Computed values

| crystal | symmetry | case | functional | remark | result | experimental value |
|---|---|---|---|---|---|---|
| ZrTiN₂ | C2/m | +1.6% [010] uniaxial strain | r2SCAN | - | length of lattice vector a 13.66 Å; unit-cell edge length b 3.175 Å; lattice parameter c 6.217 Å; ρ_calc 6.343 g/cm3; mean NN distance 2.177 Å; d_min(Zr–first shell) 2.215 Å | - |
| GaAlNBi | Pmn2₁ | biaxially strained by +1.2% in the (010) plane | r2SCAN+D3(BJ) | - | length of lattice vector a 3.230 Å; unit-cell edge length b 9.357 Å; lattice parameter c 5.313 Å; ρ_calc 6.613 g/cm3; mean NN distance 2.129 Å; d_min(N–first shell) 1.875 Å | - |
| β-MoGe₂ | - | -0.8% [110] uniaxial strain | r2SCAN | - | length of lattice vector a 3.308 Å; lattice parameter c 8.206 Å; ρ_calc 8.923 g/cm3; mean NN distance 2.663 Å; d_min(Mo–first shell) 2.680 Å; longest Mo bond length in the first coordination shell 2.776 Å | unstrained MoGe2 (MoSi2 type, I4/mmm): a = 3.31 Å (high-temperature phase); unstrained MoGe2 (β, MoSi2 type, I4/mmm): density = 8.91 g/cm³ (X-ray) |
| MoMn2B4 | Immm | - | r2SCAN | - | length of lattice vector a 3.007 Å; unit-cell edge length b 3.087 Å; lattice parameter c 12.90 Å; ρ_calc 6.908 g/cm3; mean NN distance 1.968 Å | - |
| C₃H₆N₈ | P-1 | - | r2SCAN+D3(BJ) | - | length of lattice vector a 6.133 Å; unit-cell edge length b 6.991 Å; lattice parameter c 7.866 Å; ρ_calc 1.808 g/cm3; mean NN distance 1.165 Å; d_min(C–first shell) 1.306 Å | - |
| Ti₂SrEuO₆ | I-42m | at 2 gigapascals | PBEsol | - | length of lattice vector a 5.435 Å; lattice parameter c 7.820 Å; ρ_calc 6.200 g/cm3; mean NN distance 2.066 Å; d_min(Sr–first shell) 2.558 Å; longest Sr bond length in the first coordination shell 2.949 Å | - |
| TiZrVTe6 | Cm | +1.6% biaxial strain in the (001) plane | r2SCAN+rVV10 | - | length of lattice vector a 15.10 Å; unit-cell edge length b 3.874 Å; lattice parameter c 9.406 Å; ρ_calc 6.118 g/cm3; mean NN distance 2.781 Å; d_min(Zr–first shell) 2.842 Å | - |
| CoUP₂ | P4/nmm | +3% [001] uniaxial strain | PBEsol | - | length of lattice vector a 3.611 Å; ρ_calc 9.771 g/cm3; mean NN distance 2.456 Å; d_min(U–first shell) 2.808 Å; longest U bond length in the first coordination shell 3.066 Å; mean transverse normal strain -0.965 % | - |
| BiTeS | C2/m | biaxially strained by -1% in the (001) plane | PBEsol | - | length of lattice vector a 14.68 Å; unit-cell edge length b 4.223 Å; lattice parameter c 5.637 Å; ρ_calc 7.011 g/cm3; mean NN distance 2.771 Å; d_min(S–first shell) 2.714 Å | - |
| Cd₄GeSiO₈ | P2/m | biaxially strained by +1.6% in the (010) plane | HSE06 | - | length of lattice vector a 5.553 Å; unit-cell edge length b 2.946 Å; lattice parameter c 9.794 Å; ρ_calc 7.032 g/cm3; mean NN distance 1.992 Å; d_min(Si–first shell) 1.761 Å | - |
| Al₆Co₅ | Immm | +1.6% [100] uniaxial strain | r2SCAN | - | length of lattice vector a 4.066 Å; unit-cell edge length b 5.542 Å; lattice parameter c 11.96 Å; ρ_calc 5.625 g/cm3; mean NN distance 2.423 Å; d_min(Al–first shell) 2.419 Å | - |
| Pd₈Hf | I4/mmm | - | r2SCAN | - | length of lattice vector a 8.361 Å; lattice parameter c 3.946 Å; ρ_calc 12.40 g/cm3; mean NN distance 2.776 Å | - |
| In₂CS | I-42d | - | HSE06 | - | length of lattice vector a 5.550 Å; lattice parameter c 10.70 Å; ρ_calc 5.513 g/cm3; mean NN distance 2.283 Å; d_min(In–first shell) 2.171 Å; longest In bond length in the first coordination shell 2.171 Å | - |
| RhScBaO₆ | P-31c | - | r2SCAN | - | length of lattice vector a 5.343 Å; lattice parameter c 11.29 Å; ρ_calc 4.536 g/cm3; mean NN distance 2.010 Å; d_min(Rh–first shell) 1.903 Å; longest Rh bond length in the first coordination shell 1.903 Å | - |
| PdTa₂S₆ | C2/m | biaxially strained by +2% in the (100) plane | r2SCAN+D3(BJ) | - | length of lattice vector a 11.88 Å; unit-cell edge length b 3.342 Å; lattice parameter c 10.16 Å; ρ_calc 6.111 g/cm3; mean NN distance 2.404 Å; d_min(S–first shell) 2.330 Å | PdTa2S6 (C2/m): a = 11.787, b = 3.272, c = 9.971 Å (diffraction, on the paper's own axes) |
| Ag₂Sr₂PSb | P-6m2 | at 1.5 gigapascals | r2SCAN | - | length of lattice vector a 4.588 Å; lattice parameter c 8.339 Å; ρ_calc 5.940 g/cm3; mean NN distance 2.868 Å; d_min(P–first shell) 2.649 Å; longest P bond length in the first coordination shell 2.649 Å | - |
| BiInNi₂ | P4mm | - | PBEsol | - | length of lattice vector a 3.594 Å; lattice parameter c 5.368 Å; ρ_calc 10.56 g/cm3; mean NN distance 2.546 Å | - |
| MgVO3 | Cmcm | +2.4% biaxial strain in the (100) plane | HSE06 | - | length of lattice vector a 5.203 Å; unit-cell edge length b 10.33 Å; lattice parameter c 5.346 Å; ρ_calc 2.849 g/cm3; mean NN distance 1.841 Å; d_min(O–first shell) 1.648 Å | - |
| Nb₄Li₄SO₇ | Cm | - | r2SCAN | - | length of lattice vector a 22.43 Å; unit-cell edge length b 2.960 Å; lattice parameter c 5.114 Å; ρ_calc 5.433 g/cm3; mean NN distance 2.100 Å; angle β between the conventional lattice vectors a and c 101.9 degrees | - |
| FeNi5 | Pmmm | - | PBEsol | - | length of lattice vector a 2.457 Å; unit-cell edge length b 3.473 Å; lattice parameter c 7.378 Å; ρ_calc 9.211 g/cm3; mean NN distance 2.453 Å; d_min(Fe–first shell) 2.457 Å | - |
| CuSr₂O₂Cl₂ | I4/mmm | +3% [110] uniaxial strain | r2SCAN | - | length of lattice vector a 4.013 Å; lattice parameter c 15.60 Å; ρ_calc 4.520 g/cm3; mean NN distance 2.423 Å; d_min(Cu–first shell) 2.007 Å; longest Cu bond length in the first coordination shell 2.007 Å | unstrained CuSr2O2Cl2 (K2NiF4-type body-centred tetragonal, I4/mmm): a = 3.972, c = 15.613 Å (300 K, neutron diffraction) |
| Sc4In2GaN7 | I4mm | - | r2SCAN | - | length of lattice vector a 3.208 Å; lattice parameter c 31.56 Å; ρ_calc 5.903 g/cm3; mean NN distance 2.191 Å | - |
| NiCo₅ | Cmmm | +1.6% [100] uniaxial strain | r2SCAN | - | length of lattice vector a 3.567 Å; unit-cell edge length b 10.31 Å; lattice parameter c 3.519 Å; ρ_calc 9.064 g/cm3; mean NN distance 2.457 Å; d_min(Co–first shell) 2.456 Å | - |
| ScInSeTe2 | R-3m | R-3m order with 0% unlike pairs | r2SCAN+D3(BJ) | - | length of lattice vector a 4.063 Å; lattice parameter c 59.79 Å; ρ_calc 5.758 g/cm3; mean NN distance 2.851 Å | - |
| C₂H₅Cl | P2₁/c | - | r2SCAN+D3(BJ) | - | length of lattice vector a 5.241 Å; unit-cell edge length b 9.599 Å; lattice parameter c 7.698 Å; ρ_calc 1.316 g/cm3; mean NN distance 1.179 Å; angle β between the conventional lattice vectors a and c 122.8 degrees | a = 5.282, b = 9.815 Å (single crystal, 100 K, single-crystal X-ray diffraction, on the paper's own axes) |
| Al₃Co₂W₃ | P-62m | biaxially strained by -1.2% in the (11-20) plane | r2SCAN | - | length of lattice vector a 6.926 Å; lattice parameter c 2.687 Å; ρ_calc 11.00 g/cm3; mean NN distance 2.575 Å; d_min(Co–first shell) 2.542 Å; longest Co bond length in the first coordination shell 2.748 Å | - |
| Pt₂MnSe₆ | C2/m | ferromagnetic order | r2SCAN+rVV10 | - | length of lattice vector a 15.69 Å; unit-cell edge length b 3.661 Å; lattice parameter c 7.171 Å; ρ_calc 7.581 g/cm3; mean NN distance 2.499 Å; angle β between the conventional lattice vectors a and c 102.3 degrees | - |
| YbCsBr₃ | Pm-3m | - | HSE06 | doubtful: two programs disagree under PBEsol | length of lattice vector a 5.692 Å; mean NN distance 3.082 Å | - |
| InAg₄NiNd | Pnma | - | PBE | - | length of lattice vector a 8.988 Å; unit-cell edge length b 5.563 Å; lattice parameter c 11.20 Å | - |
| LN-type TiZnO₃ | - | - | HSE06 | - | length of lattice vector a 5.087 Å; lattice parameter c 13.74 Å; ρ_calc 5.217 g/cm3; mean NN distance 1.887 Å; d_min(Ti–first shell) 1.853 Å; longest Ti bond length in the first coordination shell 1.853 Å | a = 5.095, c = 13.718 Å (LiNbO3 type); TiZnO3 (R-3): density = 5.12 g/cm³ (298 K) |
| ReMoS₄ | P2₁/m | at 8 gigapascals | r2SCAN+D3(BJ) | - | length of lattice vector a 5.600 Å; unit-cell edge length b 3.114 Å; lattice parameter c 11.27 Å; ρ_calc 6.999 g/cm3; mean NN distance 2.363 Å; d_min(S–first shell) 2.323 Å | - |
| VHf3S4Te4 | P3m1 | - | r2SCAN+rVV10 | - | length of lattice vector a 3.723 Å; lattice parameter c 25.73 Å; ρ_calc 6.587 g/cm3; d_min(Hf–first shell) 2.522 Å; longest Hf bond length in the first coordination shell 2.566 Å | - |